Within r2SCAN, the (110) surface of R-Nb2O5 (C2/m) (7.3 Å film) is found to have an ionization potential of 7.08 eV. As measured, Nb2O5 (phase not stated) has an ionisation energy of 7.79 eV.

A nanosheet of In3AlGa2Se4Te2 was studied in r2SCAN (remark: doubtful), where its ionization potential equals 5.56 eV.

A nanosheet of WMoSe4 (C2/m) (1L) was studied in PBE+D3(BJ), where its ionization potential equals 5.17 eV.

A nanosheet of MoO3-II (1L) was studied in PBEsol, where its ionization potential equals 8.23 eV. In the lab, MoO3 (Pnma) shows an ionisation energy of 9.5 eV.

A thin film exposing the (110) face of SnO2 (thickness ≈ 7 Å, Hf substituted for the outermost Sn) was studied in LDA, where its ionization potential equals 6.19 eV.

Within r2SCAN+D3(BJ), the YbMg2Sb2 (0001) surface (P-3m1) (slab thickness = 7.4 Å) (remark: 4f levels left out) is found to have an ionization potential of 4.04 eV.

Within r2SCAN, the (001) surface of low cristobalite (SiO2) (slab thickness = 8.8 Å) is found to have an ionization potential of 8.45 eV. In the lab, SiO2 (amorphous) shows an ionisation energy of 9.4 eV.

Within PBE, a sheet of Ge2SSe (P21/m) (1 layer) is found to have an ionization potential of 4.60 eV. In the lab, Ge2SSe (alloy, Pnma) shows an ionisation energy of 5.6 eV (XPS).

Within PBEsol, the wurtzite BN (10-10) surface (slab thickness = 8.8 Å) is found to have an ionization potential of 6.39 eV.

Within PBE, the fluorite SrF2 (110) surface (Fm-3m) (slab thickness = 10.0 Å) is found to have an ionization potential of 5.95 eV. In the lab, SrF2 (Fm-3m) shows an ionisation energy of 10.96 eV (printed as work function, counted from valence band top).

Within PBEsol, the Al2PAs (010) surface (Cm) (slab thickness = 6.0 Å) is found to have an ionization potential of 5.48 eV.

Within HSE03, the (11-20) surface of SnGe2SSe2 (P3m1) (5.9 Å film) is found to have an ionization potential of 4.63 eV.

A nanosheet of WMoS2Se2 (Cm) (1L) was studied in PBE+D3(BJ), where its ionization potential equals 5.43 eV.

Within PBE, the (001) surface of CaSeO4 (I41/a) (8.7 Å film) is found to have an ionization potential of 7.61 eV.

the beta-Ge3N4 (0001) surface (P63/m) (slab thickness = 4.6 Å) was studied in PBE+D3, where its ionization potential equals 6.06 eV.

the GeSiO4 (110) surface (C2221) (slab thickness = 5.1 Å) was studied in vdW-DF-cx, where its ionization potential equals 8.53 eV.

A nanosheet of 2H-SnS2 (1L) was studied in PBE+D3(BJ), where its ionization potential equals 6.76 eV. Measurements on SnS2 (P-3m1) find an ionisation energy of 6.54 eV.

A nanosheet of BiSbSe2Te (R3m) (2-layer) was studied in HSE06 (remark: doubtful), where its ionization potential equals 5.85 eV.

Within HSE06@PBE, the black ZnP2 (001) surface (slab thickness = 11.2 Å) is found to have an ionization potential of 5.59 eV.

Within PBE+D4, the rock-salt SrO (001) surface (Fm-3m) (slab thickness = 10.3 Å) is found to have an ionization potential of 3.51 eV.

the GaAlAs2 (010) surface (Cm) (slab thickness = 6.0 Å) was studied in r2SCAN, where its ionization potential equals 5.65 eV.

A sheet of Al2SeS (P63mc) (3 layers) was studied in PBE+D3 (remark: doubtful), where its ionization potential equals 5.62 eV.

Within optB86b-vdW, a nanosheet of Bi2Te3 (R-3m) (1L) is found to have an ionization potential of 5.52 eV. Experimentally, Bi2Te3 (R-3m) has an ionisation energy of 5.3 eV (photoemission threshold).

the 4H-SiC (10-10) surface (10.7-Å-thick slab passivated with hydrogen) was studied in r2SCAN, where its ionization potential equals 5.17 eV.

A thin film exposing the (001) face of HfO2 (thickness ≈ 8 Å, Zr substituted for the outermost Hf) was studied in PBEsol, where its ionization potential equals 5.09 eV.

the CuTaS3 (001) surface (Pnma) (slab thickness = 5.8 Å) was studied in AM05, where its ionization potential equals 5.36 eV.

The (11-20) surface of SiGe (P3m1) (7.9 Å film, hydrogen-capped) was studied in HSE06, where its ionization potential equals 5.02 eV.

the tetragonal ZrO2 (100) surface (slab thickness = 7.2 Å) was studied in PBEsol (remark: doubtful: the cells may differ in a second way, such as a distortion that only some of them made, so their differences needn't come from the stated change), where its ionization potential equals 5.90 eV.

Within r2SCAN+D3(BJ), the ZrTiO4 (100) surface (Pmma) (slab thickness = 9.7 Å) is found to have an ionization potential of 6.68 eV.

Within PBEsol, the Cd2SSe (11-20) surface (R-3m) (slab thickness = 4.0 Å) is found to have an ionization potential of 5.40 eV.

The (001) surface of rutile GeO2 (P42/mnm) (4.3 Å film) was studied in PBEsol, where its ionization potential equals 6.88 eV.

Within PBEsol, the GeSi2 (11-20) surface (P-3m1) (3.9-Å-thick slab passivated with hydrogen) is found to have an ionization potential of 5.01 eV.